First-principles data

rhombohedral lanthanum gallate (space group R-3c, No. 167), neutral O vacancy defect (Vac_O), at the O-rich extreme
functional: r2SCAN
E_f: 5.63 eV

hafnium oxysulfide (HfOS) (space group P213, No. 198), O vacancy defect (Vac_O)
functional: r2SCAN with HSE06 band edges
remark: further charges may be stable
(+2/+1) CTL above the VBM: 1.89 eV
(+2/+1) CTL below the CBM: 2.12 eV
(+1/0) CTL above the VBM: 2.39 eV
(+1/0) CTL below the CBM: 1.62 eV

α-quartz GeO2 (space group P3121), vacancy of Ge next to interstitial H
functional: HSE06
remark: v_Ge–H_i can rearrange into a lower defect
(0/-1) CTL above the VBM: 3.03 eV
(0/-1) CTL below the CBM: 2.44 eV

palladium ditelluride (PdTe2) (space group Cmc21, No. 36)
functional: r2SCAN+rVV10
cell volume per atom: 25.6 Å³ per atom
observed: PdTe2 (P-3m1): volume 23.90 Å³/atom (113 K, diffraction)

BaSbO(BO3) (space group Pnma, No. 62), O vacancy defect (Vac_O), 4c site (0.41, 0.25, 0.58)
functional: r2SCAN with HSE06 band edges
remark: further charges may be stable
ZPL of the conduction-band-to-defect transition (initial charge state +1): 2.54 eV
structural relaxation energy after a defect of charge +1 captures an electron: 0.97 eV
mean energy of the phonons coupled to electron capture by a center of charge +1: 62 meV
lower-bound estimate of the Huang–Rhys parameter S for electron trapping in charge state +1: 15.8
configuration-coordinate crossing-point barrier for electron capture by the +1 charge state: 0.63 eV
PL peak position for radiative electron capture by the +1 charge state: 1.57 eV

Ca122 (CaFe2As2) (space group I4/mmm, No. 139), (103) surface plane, terminated by Fe over As
functional: r2SCAN
out-of-plane displacement of outer iron atoms (positive away from the slab centre): -0.24 Å

(100)-oriented RhSiTe surface (space group P21/c, No. 14), terminated by Te over Rh
functional: r2SCAN
theoretical surface bandgap Eg: 0.55 eV

sulvanite Cu3NbS4 (space group P-43m), P on S's site
functional: HSE06
remark: further charges may be stable
(0/-1) CTL above the VBM: 0.86 eV
(0/-1) CTL below the CBM: 1.77 eV